Compound; Symmetry; Case; Method; Remark; Result; measured
SnCdO2; -; 2D form; PBE+D3; doubtful; electron affinity χ 2.0 eV; -
Cs2ZnSeSO6; No. 166; R-3m ordering, 100% unlike pairs; MACE-MPA-0 (machine-learned potential); -; enthalpy of formation -1.5 eV/atom; -
NbTiSi4; No. 22; at 2.5 gigapascals; DFT (PBE); -; "a 4.799 angstrom; unit cell dimension b 8.291 angstrom; lattice constant c 8.588 angstrom; theoretical density 4.920 g/cm^3; average nearest-neighbor distance 2.539 angstrom; mean bond length between the Nb site and its 10 nearest neighbours 2.693 angstrom"; -
ScGaTa2O8; No. 44; at 5 gigapascals; PET-OMat-S (machine-learned potential); -; volume 11 Å³ per atom; -
olivine-type magnesium thioaluminate; -; +1.5% biaxial strain parallel to (010); HSE06@PBE; -; computed minimum direct band gap 3.953 eV; unstrained MgAl2S4 (Pnma): band gap = 4.33 eV (single crystal, 13 K, optical absorption)
InBP2; No. 156; -; DFT-LDA; -; lowest zone-center optical phonon frequency (negative if imaginary) 76.89 cm-1; -
MnNiBr4; P4/nbm; -; DFT (PBEsol); -; magnetization M 0.5 μ_B/atom; -
Ru2NiGe2Si; No. 156; -; DFT (PBEsol); -; enthalpy of formation -0.2 eV/atom; -
TiSnSe4; P3m1; -; PBE+D3(BJ); -; volume 24 Å³ per atom; -
rutile-type vanadium(II) fluoride; -; -; PBE+U; -; computed energy gap 1.9 eV; -
InGa3N4; No. 156; under uniaxial strain of -1% in the [0001] direction; HSE06@PBE; -; computed minimum direct band gap 1.931 eV; In0.25Ga0.75N (alloy, wurtzite, P63mc): band gap = 2.71 eV (film, spectroscopic ellipsometry)
In8SeSTe6; No. 35; at 3 gigapascals; DFT (PBE); -; volume 29 Å³ per atom; -
SrHfI2; P-3m1; -; DFT (PBEsol); -; "a 3.706 angstrom; lattice constant c 9.400 angstrom; theoretical density 7.723 g/cm^3; average nearest-neighbor distance 3.067 angstrom"; -
Cd4SSe2Te; No. 156; P3m1 ordering, 30% unlike pairs; DFT (PBEsol); -; enthalpy of formation -0.5 eV/atom; -
ZrVN2; R-3m; at 8 GPa; PET-OMat-S (machine-learned potential); -; volume 10 Å³ per atom; -
zinc oxide (ZnO); No. 136; -; RPBE; -; volume 13 Å³ per atom; ZnO (P63mc): volume = 11.80 Å³/atom (diffraction)
Sb2AsPO10; No. 5; under uniaxial strain of +0.75% in the [001] direction; HSE06@PBE; -; computed minimum direct band gap 3.745 eV; -
GeSi2O6; C2; -; DFT-LDA; -; computed minimum direct band gap 4.622 eV; -
Zr8CN7; No. 12; under uniaxial strain of +1.2% in the [100] direction; DFT (PBE); -; "a 21.29 angstrom; unit cell dimension b 3.300 angstrom; lattice constant c 5.633 angstrom; theoretical density 7.078 g/cm^3; average nearest-neighbor distance 2.294 angstrom; shortest Zr–neighbor distance in the first coordination shell 2.288 angstrom"; -
paraelectric antimony sulfoiodide; -; +2.4% strain along the [010] axis, no transverse cell relaxation; r²SCAN+rVV10; -; "E_strain 3.244 meV atom⁻¹; uniaxial stress (+ tensile, − compressive) 1.455 GPa"; -
MgY2SnS6; No. 187; -; r²SCAN+rVV10; -; computed energy gap 0.0 eV; -
Li2ScAsS4; No. 12; -; MACE-MPA-0 (machine-learned potential); -; enthalpy of formation -1.2 eV/atom; -
Ba2CuO2Br; R-3m; -; PBEsol+U; -; computed energy gap 2.8 eV; -
RuIrSi4; P4/mmm; +2% biaxial strain in the (110) plane; WC; -; DOS within ~0.2 eV of EF 0.561 states/eV per atom; -
Na2TaNbO6; R-3; -; SCAN; doubtful: it includes the strain energy of another functional's geometry; enthalpy of formation -2.9 eV/atom; -
TiV2NbO8; No. 6; +3% strain along the [001] axis, no transverse cell relaxation; DFT (PBEsol); doubtful: a control may not isolate what it is meant to, or may not be quite as described; "average nearest-neighbor distance 1.851 angstrom; shortest Nb–neighbor distance in the first coordination shell 1.841 angstrom; largest Nb–ligand distance in the first coordination shell 1.993 angstrom"; -
HgIn2As2Br2; C2; -; MACE-MPA-0 (machine-learned potential); "doubtful: it relaxed to a cell whose proportions differ from the given one's by over 8%; without LO-TO splitting"; highest phonon wavenumber at q = 0 (without LO–TO splitting) 227 cm-1; -
TiAl3O6; No. 146; at the lattice parameters of YAl3O6; DFT (PBEsol); -; "DOS within ~0.2 eV of EF 0.519 states/eV per atom; electron spin polarization in an energy window around EF 100 %; maximum spin magnetic moment on a single atom 0.866 μB"; -
HfSSe; -; 2D form; DFT (PBE); doubtful; electron affinity χ 4.9 eV; -
LuScTa2Se8; No. 8; -; HSE06 hybrid DFT; -; computed minimum direct band gap 1.306 eV; -
ilmenite-type zinc metastannate; No. 148; +2% biaxial strain parallel to (0001); rigid-ion Morse (force field); -; "E_strain 9.476 meV atom⁻¹; average of the two in-plane principal stresses (tension taken as positive) 6.597 GPa"; -
vanadium diselenide (VSe2); -; 2D form, +1% in-plane biaxial strain; DFT (PBEsol); not the ground state; work function 5.1 eV; -